Computed values

Crystal  Space group  System  Method  Remark  Result  lab value
CV2  P-3m1  neutral O interstitial, 27-atom cell, V-rich  WC  doubtful: it includes the strain energy of another functional's geometry  formation energy -3.3 eV  -
VMoS$_{2}$Se$_{2}$  P3m1, no. 156  neutral S-on-Se antisite (next to 3 Mo), 24-atom supercell  PBE+D3(BJ)  -  density of states within about 0.4 eV of the Fermi level 0.276 states/eV per atom; spin polarisation near the Fermi level -23.20 %; net spin moment of the cell 3.295 μB; largest spin moment on one atom 0.744 μB  -
VAlC$_{2}$  P3m1, no. 156  vanadium-site W (5-fold site), 1 in every 8, with +2% equibiaxial strain parallel to (0001) in the ordered crystal's frame  PBEsol  -  substitution energy 0.4 eV  -
SiSe2  Fdd2  -  PBE  -  lattice constant a 8.465 Å; lattice constant b 8.466 Å; lattice constant c 9.209 Å; density 3.744 g/cm³; mean distance to the nearest neighbour 2.312 Å; mean distance from Si to its 4 nearest neighbours 2.312 Å  SiSe2 (Ibam): density 3.65 g/cm³
body-centered cubic Sr  -  -  r²SCAN  -  bulk modulus 10 GPa  Sr (Fm-3m): bulk modulus 12 GPa
AgAu  P-6m2, no. 187  -  PBE  -  formation energy 0.0 eV per atom  Ag0.5Au0.5 (alloy, Fm-3m): formation enthalpy -0.95 kcal/mol (solid solution)
ZnSe  -  Zn-site Ga, 1/16 substitution  LDA  -  largest spin moment on one atom 0.279 μB  -
(110) NaBS$_{2}$ surface  P2$_{1}$/c, no. 14  8.5 Å slab  RPBE  -  ionization potential 5.0 eV  -
RuB2  Pmmn  (100) surface, 5.7 Å film  r²SCAN  -  mean distance to the nearest neighbour 1.852 Å; distance between the film's outermost nuclei 4.123 Å; shortest distance between two atoms 1.702 Å  -
(11-20) PtCoSi$_{4}$ surface  R-3m, no. 166  3.9 Å slab  PBE  -  work function 4.7 eV  -
3R-MoS2  R3m  sheet, 4 layers  HSE06@PBE  -  computed band gap 1.4 eV  -
Ta2VB6  R-3m  -  PET-MAD-S 1.6 (machine-learned potential)  -  bulk modulus 238 GPa  -